Computed values

| crystal | space group | system | theory | remark | result | expt. |
|---|---|---|---|---|---|---|
| ScLuAl2O6 | P21/c | - | rVV10 | doubtful: it includes the strain energy of another functional's geometry | E_f -3.30 eV per atom | - |
| BaSrTi2O6 (BST 50/50) | P4mm | +2.4% strain along the [100] axis, no transverse cell relaxation | DFT-PBE | - | average distance from each atom to its closest neighbor 2.084 Å; min. O–1NN distance 1.803 Å; longest O bond length in the first coordination shell 2.034 Å | - |
| Cd2SnGeO6 | R3 | constrained to the Cu2SnGeO6 lattice | DFT-PBEsol | without LO-TO splitting | top zone-centre optical mode 847 1/cm | - |
| Pt4Pd | R-3m | +0.8% biaxial strain in the (0001) plane | SCAN | - | theoretical bandgap energy 0.00 eV | - |
| CoAuCu | P3m1 | - | MACE-MPA-0 (machine-learned potential) | - | elastic stiffness constant C44 42.05 GPa; highest Γ-point phonon frequency of the simulation cell 218.8 1/cm | - |
| Sc3In2N5 | R-3m | - | DFT-PBE | doubtful: it includes the strain energy of another functional's geometry | E_f -1.00 eV per atom | - |
| cubic BZO | Pm-3m | -1.2% (110) biaxial strain | PBE0@PBE | - | theoretical E_g^dir 5.880 eV | unstrained BaZrO3 (cubic perovskite, Pm-3m): smallest direct gap = 4.89 eV (UV-visible transmittance) |
| ScInO3 | R3c | -2% (0001) biaxial strain | DFT-PBEsol | - | strain-induced change in total energy 10.30 meV per atom; average in-plane stress (tensile positive) -6.724 GPa | - |
| In2GeSiO7 | Cm | +3.6% (001) biaxial strain | DFT-PBEsol | - | mean atomic volume 12.9 A^3/atom | - |
| VAsH | Immm | constrained to the VAsF lattice | DFT-r2SCAN | - | total magnetic moment per atom 0.04 μ_B/atom | - |
| Ag2ZnSnS4 | I-42m | - | PET-MAD-S 1.6 (machine-learned potential) | - | total-energy difference E − E_I-4 16.65 meV per atom | - |
| MnNiS2 | R-3m | - | MACE-MPA-0 (machine-learned potential) | - | E_f -0.35 eV per atom | - |
| Cd4ZnSe5 | I-4m2 | -0.8% uniaxial strain along [001] | mBJ | - | CBM effective mass 0.17 mₑ | - |
| LiMg2Pt | Fm-3m | - | PET-OMAD-S (machine-learned potential) | - | G_VRH 34.59 GPa; Hill-averaged Young's modulus 89.40 GPa; elastic stiffness constant C11 95.45 GPa; elastic stiffness constant C12 59.89 GPa; elastic stiffness constant C44 53.89 GPa; Poisson's ratio (Voigt–Reuss–Hill average) 0.292 | - |
| Be3MnAu3Ag | R3 | - | DFT-PBEsol | - | mean atomic volume 13.4 A^3/atom | - |
| theta-CuGa2 | P4/mmm | +3% (001) biaxial strain | DFT-r2SCAN | doubtful | mean carrier speed at the Fermi energy 10.88 10⁵ m/s; strain-induced change in total energy 10.04 meV per atom | - |